{"compound": "MgCu5", "space_group": "Cmmm", "method": "PBEsol", "atomic volume [Å³/atom]": 12}
{"compound": "monoclinic MgBePN3", "space_group": "Cm", "method": "PBEsol", "atomic volume [Å³/atom]": 9}
{"compound": "tetragonal Ru2GeGa", "space_group": "P4/mmm", "method": "r2SCAN", "atomic volume [Å³/atom]": 14}
{"compound": "monoclinic PbZrO3 (lead(II) zirconate)", "space_group": "P2_1/m", "system": "at 16 GPa", "measured": "PbZrO3 (Pbam) at ambient pressure: volume 14.25 Å³/atom (300 K, diffraction)", "method": "r2SCAN+rVV10", "atomic volume [Å³/atom]": 12}
{"compound": "double perovskite barium zinc tungstate", "measured": "volume 13.37 Å³/atom (diffraction)", "method": "r2SCAN", "atomic volume [Å³/atom]": 13}
{"compound": "tetragonal Sr4PtAu", "space_group": "P4/mmm", "method": "rev-vdW-DF2", "atomic volume [Å³/atom]": 35}
{"compound": "orthorhombic VOCl (vanadium oxymonochloride)", "space_group": "Pmmn", "measured": "volume 16.44 Å³/atom (diffraction)", "method": "r2SCAN+D3(BJ)", "atomic volume [Å³/atom]": 16}
{"compound": "tetragonal BeCu2I4", "space_group": "I-42m", "method": "LDA", "atomic volume [Å³/atom]": 27}
{"compound": "rhombohedral Hf2InN", "space_group": "R3m", "method": "PET-OMat-S (machine-learned potential)", "atomic volume [Å³/atom]": 17}
{"compound": "cubic Cs2CdGeCl6", "space_group": "Fm-3m", "method": "r2SCAN", "atomic volume [Å³/atom]": 29}
{"compound": "cubic Li2BiIO6", "space_group": "Fm-3m", "method": "PBEsol", "atomic volume [Å³/atom]": 14}
{"compound": "orthorhombic LaYPt2", "space_group": "Amm2", "system": "+1.6% isotropic strain within the (001) plane", "method": "optB88-vdW", "atomic volume [Å³/atom]": 24}
{"compound": "tetragonal ordered KAl0.5Ga0.5Se2", "space_group": "I-4", "method": "LAK", "atomic volume [Å³/atom]": 29}
{"compound": "orthorhombic TaMo5", "space_group": "Cmmm", "system": "-1% isotropic strain within the (001) plane", "method": "PBEsol", "atomic volume [Å³/atom]": 15}
{"compound": "orthorhombic V5Si", "space_group": "Cmmm", "system": "at 1.5 GPa", "method": "PET-OMAD-S (machine-learned potential)", "atomic volume [Å³/atom]": 13}
{"compound": "tetragonal SrGaN", "space_group": "P4/nmm", "system": "[100] axis strained uniaxially by -2%", "method": "r2SCAN+D3(BJ)", "atomic volume [Å³/atom]": 18}